Simulation summary

## V₂Mo (I4/mmm)
DFT (r2SCAN) results
N(E) within ~0.2 eV of EF: 1.179 states/eV per atom
⟨vF⟩: 4.011 10⁵ m/s
isotropically averaged Drude plasma energy: 6.951 eV
bare in-plane plasma frequency ωp,ab: 7.245 eV
c-axis unscreened plasma energy: 6.319 eV
ρ0λ averaged over transport directions: 5.151 10⁻¹⁶ Ω m²

## L12 AuNi₃
DFT (PBEsol) results
ΔHf: 0.09 eV atom⁻¹

## ZnSnF6 (R-3), -1.5% biaxial strain in the (0001) plane
DFT (r2SCAN) results
lattice constant a: 5.062 angstrom
lattice parameter c: 14.06 angstrom
crystallographic density Dx: 4.758 g/cm3
average nearest-neighbor distance ⟨dNN⟩: 1.980 angstrom
shortest center-to-vertex distance in the Zn coordination polyhedron: 2.018 angstrom
d_max from Zn to its first coordination shell: 2.018 angstrom
lab value: unstrained ZnSnF6 (R-3): a = 5.216, c = 13.801 Å (diffraction)

## Sc5Co4Pd (P4/mmm)
DFT (LDA) results
calculated bandgap: 0.00 eV

## Sn₃S₂Se₄ (P3̄m1), +1.5% biaxial strain in the (0001) plane
HSE06+D3 results
calculated bandgap: 1.57 eV

## CaRu2GeP (Fmm2)
PBEsol+DMFT results
calculated bandgap: 0.00 eV

## Ag5BrI4 (I4/mmm)
r2SCAN+D4 results
atomic volume: 27.4 Å3/atom

## ordered Hf₀.₅Zr₀.₅O₂ (Pmmn), +1.5% shear strain between [010] and [100]
PET-MAD-S 1.6+D3(BJ) (machine-learned potential) results
strain-induced change in total energy: 1.419 meV per atom
shear stress σs: 2.692 GPa